As measured, KCl (Fm-3m) has a static permittivity of 4.85. We ran hybrid DFT (HSE06) on rocksalt potassium chloride and found that its static dielectric constant is 5.2.